DFT results

PET-MAD-S 1.6 (machine-learned potential) run on GeSi₄C₅ (P3m1, no. 156), on the lattice of SnSi4C5 finished: VRH shear modulus G = 158.5 GPa, Young's modulus (Voigt–Reuss–Hill average) = 356.3 GPa, C11 = 392.1 GPa, C12 = 62.44 GPa, C13 = 22.84 GPa, C33 = 419.9 GPa
GGA-PBEsol run on wurtzite AlP (P6₃mc, no. 186) finished: VRH shear modulus G = 43.96 GPa, Young's modulus (Voigt–Reuss–Hill average) = 112.8 GPa, energy relative to zinc blende = 2.96 meV per atom, Poisson's ratio (Voigt–Reuss–Hill average) = 0.283, empirical Vickers hardness estimate = 6.638 GPa; vs experimental value: AlP (zincblende, F-43m): Vickers hardness 9.4 GPa
GFN1-xTB (tight binding) run on Ir finished: VRH shear modulus G = 109.2 GPa, Young's modulus (Voigt–Reuss–Hill average) = 279.4 GPa, C11 = 349.9 GPa, C12 = 141.9 GPa, C44 = 112.7 GPa, Poisson's ratio (Voigt–Reuss–Hill average) = 0.280; vs experimental value: shear modulus 209.9 GPa, Young's modulus 527 GPa (dynamic), C11 580 GPa (single crystal, 300 K), C12 242 GPa (single crystal, 300 K), C44 256 GPa (single crystal, 300 K), Poisson's ratio 0.26
PET-OMAD-S (machine-learned potential) run on BiPbCu₂Ca₄ (R-3m, no. 166) finished: VRH shear modulus G = 20.81 GPa, Young's modulus (Voigt–Reuss–Hill average) = 53.19 GPa, C11 = 71.25 GPa, C12 = 28.51 GPa, C13 = 25.28 GPa, C33 = 60.44 GPa
EAM (force field) run on face-centered cubic Ru, at 4 GPa finished: VRH shear modulus G = 194.8 GPa, Young's modulus (Voigt–Reuss–Hill average) = 419.0 GPa, relative enthalpy ΔH (vs. HCP) = 169.7 meV per atom; vs experimental value: Ru (P63/mmc) at ambient pressure: Young's modulus 414 GPa (static); Ru (hcp, P63/mmc) at ambient pressure: shear modulus 173 GPa
PET-OMat-S (machine-learned potential) run on Ni₂GeSi (Pmn2₁, no. 31) finished: VRH shear modulus G = 57.10 GPa, Young's modulus (Voigt–Reuss–Hill average) = 151.8 GPa
LDA run on AlBNSb (P-6m2, no. 187) finished: VRH shear modulus G = 35.96 GPa, Young's modulus (Voigt–Reuss–Hill average) = 91.91 GPa, C11 = 325.4 GPa, C12 = 125.5 GPa, C13 = 8.13 GPa, C33 = 33.11 GPa
PET-OMAD-S (machine-learned potential) run on SnCa₃S (Pm-3m, no. 221) finished: VRH shear modulus G = 28.20 GPa, Young's modulus (Voigt–Reuss–Hill average) = 69.00 GPa, C11 = 105.1 GPa, C12 = 9.82 GPa, C44 = 19.57 GPa
MACE-MPA-0 (machine-learned potential) run on SiGe (P3m1, no. 156) finished: VRH shear modulus G = 46.01 GPa, Young's modulus (Voigt–Reuss–Hill average) = 115.1 GPa, C11 = 141.8 GPa, C12 = 52.21 GPa, C13 = 35.31 GPa, C33 = 164.7 GPa
PET-OMAD-S (machine-learned potential) run on AlNbTiC (P-6m2, no. 187) finished: VRH shear modulus G = 105.2 GPa, Young's modulus (Voigt–Reuss–Hill average) = 254.5 GPa, C11 = 280.8 GPa, C12 = 77.06 GPa, C13 = 81.90 GPa, C33 = 271.9 GPa
GGA-PBEsol run on HgZnSTe (P3m1) finished: VRH shear modulus G = 14.07 GPa, Young's modulus (Voigt–Reuss–Hill average) = 38.58 GPa, C11 = 63.17 GPa, C12 = 40.54 GPa, C13 = 36.67 GPa, C33 = 101.5 GPa
r²SCAN run on Sn₂RbAsBr₂ (P-6m2, no. 187) finished: VRH shear modulus G = 12.10 GPa, Young's modulus (Voigt–Reuss–Hill average) = 32.04 GPa, C11 = 39.17 GPa, C12 = 24.33 GPa, C13 = 22.11 GPa, C33 = 60.27 GPa
EAM (force field) run on CuAg₂Co₉ (Pm, no. 6) finished: VRH shear modulus G = 45.23 GPa, Young's modulus (Voigt–Reuss–Hill average) = 123.5 GPa
GGA-PBE run on Ta₂LiAgO₆ (R3, no. 146) finished: VRH shear modulus G = 58.66 GPa, Young's modulus (Voigt–Reuss–Hill average) = 149.6 GPa, C11 = 192.1 GPa, C12 = 54.16 GPa, C13 = 72.51 GPa
MACE-MPA-0 (machine-learned potential) run on Ba2PSbO6 (Fm-3m) finished: VRH shear modulus G = 48.42 GPa, Young's modulus (Voigt–Reuss–Hill average) = 129.1 GPa, Poisson's ratio (Voigt–Reuss–Hill average) = 0.334, isotropic aggregate VP = 5.555 km s⁻¹, aggregate shear-wave velocity VS = 2.777 km s⁻¹, elastic Debye temperature θD = 386.3 K
PET-MAD-S 1.6 (machine-learned potential) run on Ta₄C₃Si (P6₃/mmc, no. 194) finished: VRH shear modulus G = 110.6 GPa, Young's modulus (Voigt–Reuss–Hill average) = 283.8 GPa, C11 = 309.9 GPa, C12 = 135.9 GPa, C13 = 183.0 GPa, C33 = 354.3 GPa
EAM (force field) run on Al₃Ti₂ (R-3m, no. 166) finished: VRH shear modulus G = 19.59 GPa, Young's modulus (Voigt–Reuss–Hill average) = 52.75 GPa, C11 = 104.8 GPa, C12 = 52.90 GPa, C13 = 33.92 GPa, C33 = 75.90 GPa
GGA-PBEsol run on ZrGeO₄ (C2/m, no. 12) finished: VRH shear modulus G = 28.95 GPa, Young's modulus (Voigt–Reuss–Hill average) = 81.30 GPa, Poisson's ratio (Voigt–Reuss–Hill average) = 0.404, isotropic aggregate VP = 6.078 km s⁻¹, aggregate shear-wave velocity VS = 2.438 km s⁻¹
PET-MAD-S 1.6 (machine-learned potential) run on SnGe (P63/mmc) finished: VRH shear modulus G = 8.37 GPa, Young's modulus (Voigt–Reuss–Hill average) = 23.92 GPa, total-energy difference E − E_P-3m1 = 199.8 meV per atom, Poisson's ratio (Voigt–Reuss–Hill average) = 0.428, isotropic aggregate VP = 3.208 km s⁻¹, aggregate shear-wave velocity VS = 1.137 km s⁻¹
MACE-MPA-0 (machine-learned potential) run on Cr₄MgTe₈ (R-3m, no. 166) finished: VRH shear modulus G = 14.54 GPa, Young's modulus (Voigt–Reuss–Hill average) = 37.91 GPa, Poisson's ratio (Voigt–Reuss–Hill average) = 0.304, isotropic aggregate VP = 2.976 km s⁻¹, aggregate shear-wave velocity VS = 1.580 km s⁻¹, elastic Debye temperature θD = 174.2 K
PET-OMat-S (machine-learned potential) run on HgB2CGe (Pmn21) finished: VRH shear modulus G = 36.55 GPa, Young's modulus (Voigt–Reuss–Hill average) = 95.74 GPa
GFN1-xTB (tight binding) run on W3HfS8 (P-6m2) finished: VRH shear modulus G = 28.32 GPa, Young's modulus (Voigt–Reuss–Hill average) = 73.06 GPa, C11 = 165.6 GPa, C12 = 51.68 GPa, C13 = 15.25 GPa, C33 = 76.87 GPa
MACE-MPA-0 (machine-learned potential) run on ZnCo₂As (Fm-3m, no. 225) finished: VRH shear modulus G = 31.00 GPa, Young's modulus (Voigt–Reuss–Hill average) = 87.75 GPa, C11 = 200.0 GPa, C12 = 158.5 GPa, C44 = 40.58 GPa, Poisson's ratio (Voigt–Reuss–Hill average) = 0.415
GGA-PBE run on Ga₂HgS₄ (P-42m, no. 111) finished: VRH shear modulus G = 22.03 GPa, Young's modulus (Voigt–Reuss–Hill average) = 56.38 GPa, C11 = 64.95 GPa, C12 = 44.52 GPa, C13 = 28.07 GPa